According to optPBE-vdW, orthorhombic AgCu4CoSn2 (No. 25) (+1% biaxial strain in the (010) plane) (remark: doubtful) has a D(E) averaged from about 0.2 eV below to about 0.2 eV above EF of 0.589 states/eV per atom, a spin polarization ratio near the Fermi energy of -36.16 %, a maximum spin magnetic moment on a single atom of 0.844 Bohr magnetons and a ΔE vs. the undeformed cell of 1.362 meV per atom. At the r²SCAN level, hexagonal YBr3 (No. 176) (remark: doubtful: it relaxed to a cell whose proportions differ from the given one's by over 8%) shows an average electron effective mass of 1.42 mₑ. Experimentally, C10H8Br2Cl2N2Pd (P-1) at ambient pressure has a volume of 14.00 Å³/atom (150 K, diffraction). According to HSE06+D3(BJ), triclinic C10H8Br2Cl2N2Pd (No. 2) (at 2 GPa) has a V/N of 12 Å³ per atom. At the r²SCAN level, tetragonal Ta4CrW3N4 (No. 107) (+3% biaxial strain in the (001) plane) shows a V/N of 13 Å³ per atom. At the vdW-DF-cx level, cubic Zr3TiO8 (No. 215) shows a calculated bandgap of 3.5 eV. According to SOGGA, tetragonal Ga2Se2Te (No. 109) (-1.5% biaxial strain in the (001) plane) has an average electron effective mass of 0.31 mₑ. According to PET-OMat-S (machine-learned potential), tetragonal RuNi2Cu2Al5 (No. 99) has a formation energy per atom of -0.5 eV per atom. According to GW (G0W0 from r2SCAN), GaAlPAs (Pmm2) (at 6 GPa) has a calculated bandgap of 1.8 eV.